crystal & symmetry & system & method & result & experiment \\
\hline
MnTe & P63/mmc & - & PBEsol & volume 21 Å³/atom & MnTe (Fm-3m): volume = 26.73 Å³/atom (diffraction) \\
tetragonal PbSrGe$_{2}$O$_{6}$ & P4/mmm, no. 123 & - & SevenNet-0 (machine-learned potential) & elastic constant C44 115.5 GPa & - \\
trigonal NbMoS$_{3}$Se & P3m1, no. 156 & (10$\bar{1}$0) biaxial strain, ε = +1.2% & rev-vdW-DF2 & computed band gap 0.0 eV & - \\
orthorhombic ordered Sn$_{0.375}$Si$_{0.625}$ & Cmm2, no. 35 & +2% strain along [100], no Poisson relaxation & LDA & energy relative to the unstrained cell 3.808 meV/atom; uniaxial stress, positive in tension 2.526 GPa & - \\
rhombohedral CoPdNi$_{2}$ intermetallic & R3m, no. 160 & - & PBE & volume 12 Å³/atom & - \\
alpha-PbO2-type titanium(IV) oxide & - & uniaxial strain ε = -0.5% along [001] & SevenNet-l3i5+D3(BJ) (machine-learned potential) & lowest optical phonon at the zone centre (negative if imaginary) 130.4 cm⁻¹ & - \\
trigonal indium scandium oxide InScO$_{3}$ & P3m1, no. 156 & - & HSE06 & computed smallest direct gap 2.449 eV & - \\
rhombohedral ordered Hf$_{0.6}$Zr$_{0.4}$N & R$\bar{3}$m, no. 166 & (0001) biaxial strain, ε = -0.5% & vdW-DF-C09 & density of states within about 0.2 eV of the Fermi level 0.320 states/eV per atom; energy relative to the unstrained cell 0.819 meV/atom; mean in-plane stress, positive in tension -2.370 GPa & - \\
rhombohedral Au$_{3}$AgSn$_{4}$ intermetallic & R3, no. 146 & (0001) biaxial strain, ε = +0.5% & PBE & density of states within about 0.2 eV of the Fermi level 0.459 states/eV per atom; energy relative to the unstrained cell 0.215 meV/atom; mean in-plane stress, positive in tension 0.339 GPa & - \\
orthorhombic VWCN & Pmn2$_{1}$, no. 31 & - & revPBE & density of states within about 0.2 eV of the Fermi level 0.136 states/eV per atom & - \\
hexagonal ordered Ta$_{0.4}$Nb$_{0.6}$N & P$\bar{6}$m2, no. 187 & (0001) biaxial strain, ε = +1.6% & PBEsol & energy relative to the unstrained cell 12.87 meV/atom; mean in-plane stress, positive in tension 11.93 GPa & - \\
tetragonal calcium tin chloride CaSnCl$_{4}$ & P4/nmm, no. 129 & - & rev-vdW-DF2 & computed band gap 2.8 eV & - \\